Calculated properties

With LDA, we obtain for Y₂O₂Te (I4/mmm) (+1.6% [100] uniaxial strain) an average volume per atom of 18 Å^3/atom.
Calculations on CdCN₂ (R-3m) (-1.5% [11-20] uniaxial strain) with r2SCAN+rVV10 yield an average volume per atom of 13 Å^3/atom. As measured, unstrained CdCN2 (R-3m) has a volume of 13.10 Å³/atom (diffraction).
Calculations on Zr₂N₂Te (P6₃/mmc) (at a pressure of 10 GPa) with r2SCAN-L yield an average volume per atom of 16 Å^3/atom.
Calculations on CuPSe (Pmn21) with r2SCAN-L yield an average volume per atom of 18 Å^3/atom.